DFT results

tetragonal BaCuSnS4 in No. 107 | DFT-PBEsol | energy of formation: -0.55 eV/atom
rhombohedral CuAlTe2 in No. 166 | PET-OMAD-S (machine-learned potential) | bulk modulus: 75 GPa
ZrMoSe2Te2 in Cm | PBE+D3(BJ) | density of states within about 0.2 eV of the Fermi level: 0.532 states/eV per atom
InAlN2 in Pmc21 | DFT-PBE | longest distance from Al to its first shell of neighbours: 1.944 Å
Sc3InN4 in C2/m, -2% biaxial strain in the (001) plane | PET-MAD-S 1.6 (machine-learned potential) | energy relative to the unstrained cell: 12.29 meV/atom | mean in-plane stress, positive in tension: -8.857 GPa
MgMnTe2 in P-4m2, +2.4% uniaxial strain along [001], other dimensions held | DFT (LDA) | largest spin moment on one atom: 4.012 μB
ZnCr2O4 in Fd-3m, +2.4% biaxial strain in the (001) plane | r2SCANh (remark: not the ground state) | largest spin moment on one atom: 2.461 μB
MoWP2I2 in P-6m2 | DFT-PBEsol | density of states within about 0.2 eV of the Fermi level: 0.633 states/eV per atom
trigonal CaAl2Si2O8 in No. 165 | PBEsol0 | calculated smallest direct gap: 7.129 eV
tetragonal Ga4Al2P3Sb3 in No. 115, P-4m2 ordering, 22% unlike pairs | DFT-PBE | calculated band gap: 0.28 eV
orthorhombic PbSnO3 in No. 38 | DFT-PBE | volume: 14.4 Å³/atom; vs measured: PbSnO3 (Fd-3m): volume = 15.39 Å³/atom (diffraction)
tetragonal Zr2NS in No. 123 | optB88-vdW | density of states within about 0.2 eV of the Fermi level: 0.547 states/eV per atom | mean Fermi velocity: 7.845 10⁵ m/s
tetragonal BaPbZr2O6 in No. 123 | DFT (LDA) | volume: 14.1 Å³/atom
trigonal Bi2YLuO6 in No. 156 | WC | volume: 14.2 Å³/atom
Sc4In3N7 in C2/m | DFT-PBE | static permittivity: 50.3
trigonal Hg2AsCl in No. 156, in the Cd2AsCl lattice | PBE+D3(BJ) | lowest optical phonon at the zone centre (negative if imaginary): 14.23 cm⁻¹